Calculated properties

Calculations on cubic Laves phase LaNi2 with PBEsol yield a density of 8.996 g/cm3, an average nearest-neighbor distance of 2.705 Å, a unit-cell edge length a of 7.233 Å and a mean distance d_avg of the 16 nearest atoms from the La site of 3.032 Å. As measured, it has a = 7.312 Å (diffraction).
With PBEsol, we obtain for Al4Sb3P (P-43m) a density of 3.898 g/cm3, an average nearest-neighbor distance of 2.518 Å, a unit-cell edge length a of 5.989 Å, a mean bond length at the Sb site for 4-fold coordination of 2.649 Å and a mean bond length at the P site for 4-fold coordination of 2.439 Å.
Calculations on La3Zn2Ag (P-3m1) with r2SCAN yield a density of 6.720 g/cm3, an average nearest-neighbor distance of 3.233 Å, a unit-cell edge length a of 5.342 Å, a cell length c of 6.553 Å, a mean bond length at the Zn site for 8-fold coordination of 3.270 Å and a mean bond length at the Ag site for 8-fold coordination of 3.280 Å.
With PBEsol, we obtain for zinc blende boron phosphide (-1% [110] uniaxial strain) a density of 3.026 g/cm3, an average nearest-neighbor distance of 1.949 Å, a minimum first-shell coordination distance d_min of P of 1.949 Å, a distance from phosphorus to the furthest atom in its first coordination sphere of 1.957 Å and an avg. transverse strain εT of 0.122 %. In the lab, unstrained BP (F-43m) shows a density of 2.9 g/cm³.